| compound | symmetry | system | method | remark | result | lab value |
|---|---|---|---|---|---|---|
| In$_{3}$GaP$_{3}$As | #6 | - | PET-MAD-S 1.6 (machine-learned potential) | - | volume 24.9 Å^3/atom | - |
| YIn$_{6}$GaN$_{8}$ | #156 | - | r²SCAN | - | formation energy -0.32 eV per atom | - |
| HfSH$_{2}$ | #160 | - | GGA-PBEsol | - | volume 10.7 Å^3/atom | - |
| TaNi$_{2}$ | #65 | - | HSE | - | lowest zone-center optical phonon frequency (negative if imaginary) 64.41 cm^-1 | - |
| Cu3AsSe4 | P-43m | - | rMS-RPBEl | - | formation energy -0.05 eV per atom | Cu3AsSe4 (I-42m): formation enthalpy -0.2037 eV/atom (298 K, EMF) |
| In$_{2}$AlSb$_{3}$ | #36 | - | HSE | - | computed minimum direct energy gap 0.908 eV | - |
| FePtNi$_{2}$ | #22 | - | PET-OMat-S (machine-learned potential) | - | highest phonon frequency at q = 0 for the cell used in the calculation 261.2 cm^-1 | - |
| KNaTl$_{2}$I$_{4}$ | #10 | uniaxial strain ∥ [100]: -1.5% | SevenNet-l3i5 (machine-learned potential) | - | volume 42.7 Å^3/atom | - |
| Ba2LaPdO6 | No. 225 | - | HSE | - | electronic density of states near the Fermi level (within about 0.2 eV) 0.855 states/eV per atom | - |
| Sc$_{3}$N$_{2}$ | #164 | - | r²SCAN | - | electronic density of states near the Fermi level (within about 0.2 eV) 0.321 states/eV per atom; free-carrier plasma energy averaged over all directions 3.274 eV; ab-plane unscreened plasma frequency 3.860 eV; unscreened plasma frequency along c 1.534 eV; direction-averaged ρλ 19.61 10⁻¹⁶ Ω m²; basal-plane ρλ 14.12 10⁻¹⁶ Ω m² | - |
| tetragonal LaVO$_{4}$ | #141 | - | DFT-LDA | - | volume 14.5 Å^3/atom | LaVO4 (P21/c): volume 13.90 Å³/atom (293 K, diffraction) |
| CsKCd$_{2}$P$_{2}$ | #164 | - | PET-OMat-S (machine-learned potential) | - | bulk elastic modulus 27 GPa | - |
| MgVSi | #129 | P = 4 GPa | PET-MAD-S 1.6 (machine-learned potential) | - | volume 15.8 Å^3/atom | - |
| Hf2S | P-3m1 | - | GGA-PBEsol | - | Θ$_{D}$ (elastic) 295.9 K | - |
| MgAg$_{5}$ | #216 | - | HSE | - | bulk elastic modulus 73 GPa | - |
| Na$_{2}$In$_{2}$OSe$_{3}$ | #5 | in the Na$_{2}$Ga$_{2}$OSe$_{3}$ lattice | r²SCAN+D4 | - | lowest zone-center optical phonon frequency (negative if imaginary) 59.68 cm^-1; ⟨ε$_{∞}$⟩ 5.106; long-wavelength refractive index n$_{∞}$ averaged over polarisation directions 2.260 | - |
| TiIr$_{2}$Ga | #123 | - | WC | - | electronic density of states near the Fermi level (within about 0.2 eV) 0.542 states/eV per atom; Fermi-surface average of v$_{F}$ 5.332 10⁵ m/s | - |
| Cu$_{3}$O | #162 | P = 3 GPa | r²SCAN-L | - | electronic density of states near the Fermi level (within about 0.2 eV) 0.224 states/eV per atom | - |
| rhombohedral LaFeO$_{3}$ | #167 | uniaxial strain ∥ [0001]: -3% | r²SCAN | - | net magnetization 0.97 μB per atom | unstrained LaFeO3 (orthorhombic perovskite, Pnma): saturation moment per atom 0.0088 μB (single crystal, in a saturating field, weak ferromagnetic moment of canted antiferromagnet, bulk) |
| SrPt$_{3}$Zn$_{2}$ | #191 | - | r²SCAN | - | ρ(300 K) 10.0 μΩ·cm | - |
| VMo3Ru4 | P-6m2 | - | HISS | doubtful | volume 14.0 Å^3/atom | - |
| In$_{2}$GaNAs$_{2}$ | #119 | - | GGA-PBEsol | - | formation energy -0.03 eV per atom | - |
| YFe$_{2}$S$_{3}$ | #164 | - | PET-OMat-S (machine-learned potential) | not the ground state; without LO-TO splitting | highest Γ-point phonon frequency 291 cm^-1 | - |
| Tl2Pb2S3 | C2/m | -1% biaxial strain in the (001) plane | r²SCAN+rVV10 | without LO-TO splitting | highest Γ-point phonon frequency 253 cm^-1 | - |